## Rb2KVF6 (Fm-3m)
PBEsol results
atomic volume: 17 A^3/atom
lab value: volume 17.36 Å³/atom (diffraction)

## In5ScN6 (Cm)
GFN1-xTB (tight binding) results
atomic volume: 14 A^3/atom

## Sr2LaIrO6 (R-3)
MACE-MPA-0 (machine-learned potential) results
atomic volume: 15 A^3/atom

## trigonal Lu2ScTl9 (P-3m1)
PET-OMAD-S (machine-learned potential) results
atomic volume: 25 A^3/atom